{"formula": "Ta2CSi", "sg": "Pmmn, no. 59", "case": "pressurized to 3 GPa", "xc": "PBEsol", "volume [Å³/atom]": 13.7}
{"formula": "PtNi", "sg": "R-3m, no. 166", "xc": "SevenNet-0 (machine-learned potential)", "volume [Å³/atom]": 13.5}
{"formula": "PrTiO3", "sg": "R-3c", "case": "-1% biaxial strain in the (0001) plane", "xc": "PET-OMat-S (machine-learned potential)", "volume [Å³/atom]": 12.3}
{"formula": "rock-salt chromium(III) nitride", "xc": "r2SCAN+rVV10", "remark": "not the ground state", "volume [Å³/atom]": 9.1, "experiment": "volume 8.92 Å³/atom (diffraction)"}
{"formula": "W3MoTe8", "sg": "Pm", "case": "-3% uniaxial strain along [100]", "xc": "PBE+D3(BJ)", "volume [Å³/atom]": 24.4}
{"formula": "Zr3Hg", "sg": "Pm-3n", "xc": "PBEsol", "volume [Å³/atom]": 21.1, "experiment": "volume 21.48 Å³/atom (diffraction)"}
{"formula": "Sn2GeSi", "sg": "P-4m2, no. 115", "xc": "PBEsol", "volume [Å³/atom]": 27.7}
{"formula": "InAlPSb", "sg": "R3m, no. 160", "case": "-1% (0001) biaxial strain", "xc": "PBE", "volume [Å³/atom]": 27.8}
{"formula": "ZrTiCo2Sb2", "sg": "P-4m2, no. 115", "xc": "BLYP", "volume [Å³/atom]": 18.9}
{"formula": "AsRuO3", "sg": "R3m, no. 160", "xc": "r2SCAN", "volume [Å³/atom]": 13.3}
{"formula": "1T-platinum(IV) selenide", "sg": "P-3m1, no. 164", "xc": "PBE+rVV10L", "volume [Å³/atom]": 20.8, "experiment": "volume 20.18 Å³/atom (diffraction)"}
{"formula": "Nb3CN2", "sg": "C2/m", "case": "-2.25% biaxial strain in the (001) plane", "xc": "PBE", "volume [Å³/atom]": 10.8}
{"formula": "ScAl2N3", "sg": "P3m1, no. 156", "xc": "SCAN", "volume [Å³/atom]": 11.7}
{"formula": "In2GaAsSb2", "sg": "P3m1, no. 156", "case": "pressurized to 3 GPa", "xc": "LDA", "volume [Å³/atom]": 28.3}
{"formula": "w-indium mononitride", "xc": "PW91", "volume [Å³/atom]": 16.1, "experiment": "volume 15.39 Å³/atom (diffraction)"}
{"formula": "Ga2SeS", "sg": "P-6m2, no. 187", "xc": "PBE+D3(BJ)", "volume [Å³/atom]": 23.0}